NaCl-type AlAs by PET-OMAD-S (machine-learned potential) -> cell volume per atom 18 Å^3/atom [measured: AlAs (F-43m): volume 22.67 Å³/atom (diffraction)]
Na2Ag2TeSe in P4mm, 1 + 1 superlattice by SevenNet-0 (machine-learned potential) -> cell volume per atom 24 Å^3/atom
Ta2ZrNbSi3Ge in Pm, no. 6, 1/1 SL by PBEsol -> cell volume per atom 16 Å^3/atom
chalcopyrite CdGeAs2 by SCAN -> cell volume per atom 25 Å^3/atom
VCrS4 in I-4, no. 82, 1/1 SL by PBE -> cell volume per atom 25 Å^3/atom
HfMgZn4 in F-43m, no. 216, 1/1 SL by PET-MAD-S 1.6 (machine-learned potential) -> cell volume per atom 16 Å^3/atom
PtRuNi2Si2Ge2 in Pm, no. 6, 1/1 SL by PBEsol -> cell volume per atom 14 Å^3/atom
Co2Ir2NiCu3 in P2, no. 3, 1/1 SL by PBE -> cell volume per atom 12 Å^3/atom
HfSSe in P3m1, no. 156 by rev-vdW-DF2 -> cell volume per atom 24 Å^3/atom
BaSrTi2O6 in P4mm, no. 99, 2/2 SL by PET-MAD-S 1.6 (machine-learned potential) -> cell volume per atom 12 Å^3/atom
HfZrS2SeTe in Cm, no. 8, 1/1 SL by rev-vdW-DF2 -> cell volume per atom 25 Å^3/atom
2H-AlP by PW91 -> cell volume per atom 21 Å^3/atom
In3GaAl2As6 in P-4m2, no. 115 by MACE-MPA-0 (machine-learned potential) -> cell volume per atom 26 Å^3/atom
Ga2SbAs in Pmn21, no. 31, 4/4 SL by PBEsol -> cell volume per atom 26 Å^3/atom
ZnCdTi2C2Se2 in Pmm2, 2 + 2 superlattice by PET-MAD-S 1.6 (machine-learned potential) -> cell volume per atom 18 Å^3/atom
FeSeS in P21212, no. 18, 2/2 SL by PBEsol -> cell volume per atom 15 Å^3/atom
vacancy-ordered double perovskite Cs2WCl6 in Fm-3m by PBE -> cell volume per atom 33 Å^3/atom [measured: volume 29.87 Å³/atom (293 K, diffraction)]
Mg2TeSe in P4/nmm, no. 129, 2/2 SL by PBE -> cell volume per atom 24 Å^3/atom
CsAgO in Cmcm by PBE -> cell volume per atom 32 Å^3/atom [measured: CsAgO (I4/m): volume 27.01 Å³/atom (diffraction)]
tetragonal WSi2 by PET-MAD-S 1.6 (machine-learned potential) -> cell volume per atom 13 Å^3/atom [measured: volume 13.48 Å³/atom (diffraction)]
ferroselite (FeSe2) by PBEsol -> cell volume per atom 16 Å^3/atom [measured: volume 16.51 Å³/atom (148 K, diffraction)]
PdPtGeSi in Pmc21, no. 26, 1/1 SL by r2SCAN -> cell volume per atom 16 Å^3/atom
InZnSiN3 in Cc by r2SCAN -> cell volume per atom 12 Å^3/atom
AlGaAs2 in P3m1, no. 156, 4/4 SL by GFN1-xTB (tight binding) -> cell volume per atom 23 Å^3/atom